Computed values

Compound	Space group	System	Theory	Result	experiment
KCaBi	F-43m	-	r2SCAN+rVV10	E_f -0.73 eV atom⁻¹	-
LuCo3B2	P6/mmm, #191	-	r²SCAN	largest atomic magnetic moment 0.57 μ_B; volume magnetization μ0M 0.05 T; absolute value of the spin polarization at EF 6 %; min(E_non-FM) − EFM -9 meV per magnetic atom	-
heterosite ferric orthophosphate	-	-	r2SCAN+U	net spin moment 0.00 Bohr magnetons per atom	-
Rb2LiCuCl6	P-3m1, #164	-	r2SCAN+rVV10	density 3.12 g/cm3; energy above the convex hull of competing phases -1 meV/atom; E_coh 3.17 eV atom⁻¹	-
NaLuSe2	R-3m, #166	-	HSE06	E_f -1.86 eV atom⁻¹	-
LuHCl	R-3m, #166	-	vdW-DF3-opt2	E_f -1.49 eV atom⁻¹	-
cadmium dihydroxide (Cd(OH)2)	Cmc21, #36	-	r2SCAN+D4	density 5.07 g/cm3; energy above the convex hull of competing phases 26 meV/atom	Cd(OH)2 (trigonal, P-3m1): density 4790 kg/m³ (288 K)
trirutile lithium hexafluorogermanate	-	-	HSE06	net spin moment 0.00 Bohr magnetons per atom	-
cubic lanthanum scandium oxide	-	-	PBE	net spin moment 0.00 Bohr magnetons per atom	-
Na3AgCu2O6	C2/m, #12	-	r2SCAN+rVV10	density 4.74 g/cm3; energy above the convex hull of competing phases 19 meV/atom; E_coh 3.72 eV atom⁻¹	-
KMnHO	I212121, #24	-	a study of an altermagnet's splitting in HSE06 (with r2SCAN+rVV10's k-mesh correction)	mean altermagnetic spin-splitting energy calculated with the HSE06 hybrid functional 0.074 eV	-
potassamide (KNH2)	P21/m, #11	-	HSE06	calculated smallest direct band-gap energy Eg,dir 3.58 eV	-
molybdenum mononitride (MoN)	P-6m2, #187	no spin	r²SCAN	density 9.11 g/cm3; E_coh 5.67 eV atom⁻¹; electronic density of states at the Fermi level N(EF) 0.489 per eV per atom	MoN (hexagonal): density 9.2 g/cm³ (298 K)
BaCdOS	P63mc, #186	-	r²SCAN	net spin moment 0.00 Bohr magnetons per atom	-
TaSeS	R3m, #160	-	r2SCAN+rVV10	net spin moment 0.24 Bohr magnetons per atom	-
YBi3Se3S3	C2/m, #12	-	r2SCAN+rVV10	E_f -0.91 eV atom⁻¹	-
Ag3CrO4Cl	P4/nmm, #129	-	r²SCAN	cell volume per atom 15.8 Å³ per atom	volume 16.10 Å³/atom (293 K, diffraction)
Mn2TlP2	I4/mmm, #139	-	r²SCAN	cell volume per atom 20.7 Å³ per atom	-
KMnRhS3	R3m, #160	-	r²SCAN	cell volume per atom 20.2 Å³ per atom	-
PbMgOCl2	C2/m, #12	-	r²SCAN	E_f -1.89 eV atom⁻¹	-
TlOF	Fddd	-	r²SCAN	density 9.81 g/cm3; energy above the convex hull of competing phases 40 meV/atom; E_coh 3.29 eV atom⁻¹	TlOF (cubic, I213): density 9.9 g/cm³
Tl2RaF4	I4/mmm, #139	-	PBE	cell volume per atom 25.4 Å³ per atom	-
Co3MnO6	R3, #146	-	r2SCAN+U	density 5.96 g/cm3; energy above the convex hull of competing phases 86 meV/atom	-
SrMn3O6	R3	-	r²SCAN	density 4.49 g/cm3; energy above the convex hull of competing phases 66 meV/atom; E_coh 5.15 eV atom⁻¹	-